Mo4CrGeB2 (I4/mcm, #140) | r²SCAN | shear modulus G: 136 GPa | Young's modulus: 348 GPa
NaMg2AlTe4 (I-4) | HSEsol | volume per atom: 33.4 Å^3/atom
CsAgCl2 (C2/c, #15) | DD-r²SCANH with spin-orbit coupling | Eg^dir − Eg (DD-r2SCANH): 0.07 eV
YFe2B2 (I4/mmm, #139) | r²SCAN (remark: the magnetic order is undecided) | largest atomic magnetic moment: 1.71 μ_B | spontaneous magnetization: 0.58 T | spin polarization ratio at the Fermi energy (absolute value): 5 % | E(lowest non-FM order) − E(FM): 0.0 meV per magnetic atom
NbNiPt (I4mm, #107) | r²SCAN | heat of formation: -0.51 eV atom⁻¹
Cs3LiSn4 (Cmcm, #63) | HSE06 | calculated direct gap Eg^dir: 1.32 eV
Cs3YF6 (R-3c, #167) | r²SCAN | heat of formation: -3.56 eV atom⁻¹
brannerite-type magnesium metavanadate | r²SCAN | heat of formation: -2.68 eV atom⁻¹; vs experiment: formation enthalpy = -526.19 kcal/mol (298 K)
MnW2I8 (C2/m, #12) | r²SCAN+U+rVV10 | heat of formation: -0.30 eV atom⁻¹
RbMnF4 (Pbam) | r²SCAN+U | largest atomic magnetic moment: 3.30 μ_B | spontaneous magnetization: 0.50 T | E(lowest non-FM order) − E(FM): 0.0 meV per magnetic atom; vs experiment: RbMnF4 (P21/c): ordered moment = 2.97 μB (for Mn, 1.5 K, neutron powder diffraction)
RaSrAt4 (Pm) | r²SCAN+rVV10 | density: 6.42 g/cc | energy relative to competing phases: 39 meV/atom
Cs2NaCl3 (P63/mmc) | r²SCAN+rVV10 | heat of formation: -2.10 eV atom⁻¹
Cs3Ag4C16F7 (Pm, #6) | r²SCAN+rVV10 | density: 4.42 g/cc | energy relative to competing phases: 65 meV/atom | crystal binding energy relative to isolated atoms: 5.68 eV atom⁻¹
Na2GeS3 (Cmc2_1, #36) | r²SCAN+rVV10 | total magnetic moment per atom: 0.00 μB per atom
IrSCl (R3m) | r²SCAN+rVV10 | calculated direct gap Eg^dir: 2.11 eV
iron dihydroxide (Fe(OH)2) (P-3m1, #164), compare: mixture | LDA | V0 (LDA): 7.29 Å^3/atom | formation energy in the local density approximation: -1.060 eV atom⁻¹ | LDA max. site moment: 3.35 μ_B; vs experiment: formation enthalpy = -569 kJ/mol, or -1.179 eV/atom (298.15 K, precipitated); Fe(OH)2 (Cmcm): volume = 7.45 Å³/atom (diffraction)
MgBe3SiC3 (R3m, #160) | r²SCAN | volume per atom: 8.7 Å^3/atom
Mn2FeMoO6 (R3, #146) | r²SCAN | largest atomic magnetic moment: 4.01 μ_B | spontaneous magnetization: 0.43 T | E(lowest non-FM order) − E(FM): -101 meV per magnetic atom; vs experiment: ordered moment = 3.8 μB (for Mn, 10 K, powder neutron diffraction)
RbOH (P4mm) | r²SCAN+rVV10 | heat of formation: -1.41 eV atom⁻¹; vs experiment: RbOH (P21/m): formation enthalpy = -418.2 kJ/mol (298.15 K)
CoMnFe2O6 (Ibca) | r²SCAN+U | density: 5.23 g/cc | energy relative to competing phases: 51 meV/atom
Mg3OsH6 (Cm, #8) | HSE06 | calculated bandgap: 2.11 eV
CeCdF6 (P21/m) | r²SCAN+U | density: 5.98 g/cc | energy relative to competing phases: -6 meV/atom
Fr2Ta4O11 (P-3m1, #164) | r²SCAN | volume per atom: 15.0 Å^3/atom
CoF3 (Ibam) | r²SCAN+U | largest altermagnetic splitting between spin-up and spin-down bands: 0.30 eV | mean altermagnetic band splitting: 0.062 eV | energy by which the lowest altermagnetic ordering is favored over its best non-AM competitor: 59.1 meV per magnetic atom